| Compound | Space group | measured | Functional | Result |
|---|---|---|---|---|
| AlB2-type HfB2 | P6/mmm | - | B3LYP | C33 445 GPa; C44 250 GPa; C66 265 GPa |
| disodium hexatitanate | C2/m, no. 12 | volume = 12.20 Å³/atom (diffraction) | r²SCAN | mean atomic volume 12.2 Å3/atom |
| zinc-blende boron monophosphide | F-43m, no. 216 | zone-centre LO phonon = 103.4 meV (zincblende, 300 K, Raman) | revPBE+D3 | highest Γ-point phonon frequency including LO-TO splitting 845 cm-1; Γ-point LO phonon wavenumber 845 cm-1 |
| ferroelectric sodium nitrite | - | a = 3.665, b = 5.358, c = 5.67 Å (diffraction, on the paper's own axes) | BLYP | a-axis length 3.698 Å; cell length b 5.491 Å; cell length c 5.654 Å |
| 1T-titanium(IV) selenide | - | C33 = 39 GPa (trigonal, single crystal, inelastic neutron scattering), C44 = 14.3 GPa (trigonal, single crystal, inelastic neutron scattering), C66 = 39 GPa (trigonal, single crystal, inelastic neutron scattering) | vdW-DF-cx | C33 49.0 GPa; C44 19.8 GPa; C66 45.4 GPa |
| Re2P | Pnma, no. 62 | bulk modulus = 304 GPa (powder) | r²SCAN, Reuss's bound at 300 K | bulk modulus B_0 303 GPa |
| rutile cobalt difluoride | - | - | HSE06 | computed minimum direct band gap 5.05 eV |
| zinc aluminate spinel | - | formation enthalpy = -2067 kJ/mol, or -3.06 eV/atom (cubic) | PBE | ΔE_f -2.60 eV/atom |
| 9R-barium ruthenium trioxide | R-3m, no. 166 | a = 5.75, c = 21.6 Å (9R, ceramic) | r²SCAN+D4 | a-axis length 5.754 Å; cell length c 21.504 Å |
| defect chalcopyrite mercury indium selenide | - | a = 5.76, c = 11.8 Å | HSEsol | a-axis length 5.856 Å; cell length c 11.509 Å |
| spinel zinc thiochromite | - | bulk modulus = 96 GPa (300 K, synchrotron powder XRD in a diamond anvil cell with helium) | vdW-DF2 | bulk modulus B_0 75 GPa |
| vacancy-ordered double perovskite Cs2SnBr6 | Fm-3m | - | r²SCAN | mean atomic volume 36.8 Å3/atom |
| zabuyelite (Li2CO3) | C2/c | - | r²SCAN | high-frequency dielectric constant ε_∞ 2.33 |
| Li2ZnGe | F-43m, no. 216 | volume = 14.28 Å³/atom (diffraction) | optB86b-vdW | mean atomic volume 14.3 Å3/atom |
| 6H-perovskite Ba3MgSb2O9 | - | - | HSE06 | computed E_g 4.93 eV |
| rock-salt LaN | Fm-3m | volume = 18.62 Å³/atom (diffraction) | revPBE+D3 | mean atomic volume 18.2 Å3/atom |